Calculated properties

Task: estimate the PBEsol result for hexagonal Al1 N3 Zr4 (No. 194) (remark: doubtful: it includes the strain energy of another functional's geometry).
Answer: E$_f$ -1.8 eV atom⁻¹

Q: What does PBE+D3(BJ) give for trigonal ordered GaTe$_{0.5}$Se$_{0.5}$ (No. 156) (-1.2% isotropic strain within the (0001) plane)?
A: The directionally averaged hole effective mass (harmonic mean) is 0.146 m0, the E$_{strain}$ is 2.518 meV atom⁻¹ and the average of the two in-plane principal stresses (tension taken as positive) is -1.174 GPa.

Q: What does PBEsol give for monoclinic Nb1 Si4 W1 (No. 12) (-3% isotropic strain within the (001) plane)?
A: The density of states within about 0.2 eV of the Fermi energy is 0.270 states/eV per atom, the E$_{strain}$ is 36.08 meV atom⁻¹ and the average of the two in-plane principal stresses (tension taken as positive) is -14.15 GPa.

Q: What does CHGNet 0.3.0 (machine-learned potential) give for MnFe3Ni4 (P2/m) (+0.75% biaxial strain in the (001) plane)?
A: The volume per atom is 11 Å³ per atom.

Q: What does PET-MAD-S 1.6 (machine-learned potential) give for trigonal Al1 Li6 Mg5 (No. 156)?
A: The volume per atom is 20 Å³ per atom.

Q: What does PBE give for monoclinic ordered Zr$_{0.25}$Ti$_{0.75}$Si$_{0.5}$Ge$_{0.5}$ (No. 6) (-1.5% biaxial (001) strain at constant perpendicular cell length)?
A: The density of states within about 0.2 eV of the Fermi energy is 0.375 states/eV per atom.

Q: What does PBEsol give for ZrTaSiGe (Pmm2) (+0.5% biaxial strain in the (010) plane)?
A: The first-shell Zr bond distance (max.) is 3.182 angstrom and the lattice strain Δd/d$_0$ of the (010) planes is -0.475 %.

Task: estimate the PET-OMAD-S (machine-learned potential) result for LiRhPdBi (F-43m).
Answer: E$_f$ -0.3 eV atom⁻¹

Q: What does MACE-MPA-0 (machine-learned potential) give for monoclinic Ge1 Pb3 Sn1 (No. 8)?
A: The E$_f$ is 0.2 eV atom⁻¹.

Q: What does LDA give for cubic nickel (No. 225) (magnetic ordering: ferromagnetic)?
A: The net spin moment is 0.6 μ_B/atom.
As measured, Ni (Fm-3m) has a saturation moment per atom of 0.616 μB.

Q: What does r2SCAN give for monoclinic Ge1 O8 Si2 Zr1 (No. 12) (pressurized to 4 GPa)?
A: The directionally averaged hole effective mass (harmonic mean) is 1.492 m0.

Q: What does PBEsol give for monoclinic Bi2 Ge2 Te5 (No. 8) ([100] axis strained uniaxially by +1.5%)?
A: The E$_{strain}$ is 1.100 meV atom⁻¹ and the uniaxial stress (tension positive) is 0.815 GPa.

Q: What does PBE give for monoclinic ordered InAl$_{0.5}$Ga$_{0.5}$O$_3$ (No. 8) (+0.75% isotropic strain within the (001) plane)?
A: The electron effective mass is 0.25 m0.

Task: estimate the Stillinger-Weber (force field) result for monoclinic ordered HgS$_{0.8}$Se$_{0.2}$ (No. 8) (remark: without LO-TO splitting).
Answer: highest Γ-point phonon frequency 346 cm-1

Task: estimate the PBEsol result for WS3 (P4/ncc) (at 1.5 GPa).
Answer: lattice parameter along the a axis 5.804 angstrom, unit-cell parameter c 10.50 angstrom, calculated density 5.257 g/cc, average nearest-neighbor distance 2.181 angstrom, shortest center-to-vertex distance in the S coordination polyhedron 2.115 angstrom and first-shell S bond distance (max.) 2.320 angstrom

Task: estimate the MACE-MPA-0 (machine-learned potential) result for orthorhombic As2 Cr1 Ru1 (No. 26).
Answer: incompressibility 109 GPa

Q: What does PBE give for rhombohedral ordered Mg$_{0.2}$Zn$_{0.8}$O (No. 160)?
A: The E$_f$ is -1.7 eV atom⁻¹.

Task: estimate the MACE-MPA-0 (machine-learned potential) result for tetragonal ordered Ga$_{0.2}$Al$_{0.8}$ (No. 139).
Answer: lowest Γ-point phonon frequency excluding acoustic modes (imaginary reported as negative) 66.42 cm-1

Q: What does PET-OMat-S+D3(BJ) (machine-learned potential) give for rhombohedral Al6 O12 Te1 (No. 148)?
A: The volume per atom is 9 Å³ per atom.

Task: estimate the r²SCAN+rVV10 result for monoclinic Al1 N7 Y6 (No. 12).
Answer: volume per atom 14 Å³ per atom

Task: estimate the PBE result for delta′-LiAl$_3$ (No. 221) (sheared by +4.5% between the [001] and [110] axes) (remark: without LO-TO splitting).
Answer: highest Γ-point phonon frequency 389 cm-1

Q: What does revPBE give for tetragonal Al2 Ba1 O6 Sn1 (No. 121)?
A: The electron effective mass is 0.26 m0.

Task: estimate the PBE0 result for monoclinic Cu7 In1 O4 (No. 12) (+2.25% isotropic strain within the (001) plane).
Answer: theoretical band-gap energy 2.0 eV

Q: What does PBE give for monoclinic O5 Ta1 V1 (No. 12) (+1% isotropic strain within the (001) plane)?
A: The volume per atom is 17 Å³ per atom.
In the lab, unstrained O5 Ta1 V1 (Pnma) shows a volume of 16.19 Å³/atom (diffraction).

Task: estimate the PBEsol result for tetragonal Co3 Fe1 Ni3 Pd1 (No. 115) ([001] axis strained uniaxially by +1.2%).
Answer: theoretical band-gap energy 0.0 eV

Task: estimate the r2SCAN result for CsCu2Cl3 (Cmcm) (+1.6% biaxial strain in the (001) plane).
Answer: volume per atom 27 Å³ per atom
As measured, unstrained CsCu2Cl3 (Cmcm) has a volume of 26.32 Å³/atom (diffraction).

Q: What does PBEsol give for NaMgAs (P4/nmm) (at 2 GPa)?
A: The lowest Γ-point phonon frequency excluding acoustic modes (imaginary reported as negative) is 100.3 cm-1.

Task: estimate the PBE+U result for monoclinic Li3 O13 V6 (No. 12).
Answer: E$_f$ -2.4 eV atom⁻¹

Q: What does optB86b-vdW give for a sheet of chromium oxide bromide (under an in-plane biaxial strain of +3%)?
A: The directionally averaged hole effective mass (harmonic mean) is 0.633 m0 and the maximum site-projected spin moment is 2.852 Bohr magnetons.

Task: estimate the PBEsol result for orthorhombic Rb1 Te1 Tl1 (No. 62) (remark: without LO-TO splitting).
Answer: highest Γ-point phonon frequency 107 cm-1

Q: What does LAK give for hexagonal Fe1 Ge1 Rh1 (No. 189) (sheared by +2.25% between the [11-20] and [1-100] axes)?
A: The net spin moment is 1.0 μ_B/atom.

Task: estimate the r2SCAN result for ScPb2TaO6 (Pmm2).
Answer: E$_f$ -2.6 eV atom⁻¹